Benchmark for Rb3InSi5O12(OH)2 (Cc)

Volume. Calculations give 14.3 Å³/atom with r2SCAN. In the lab it is 14.25 Å³/atom (298 K, diffraction).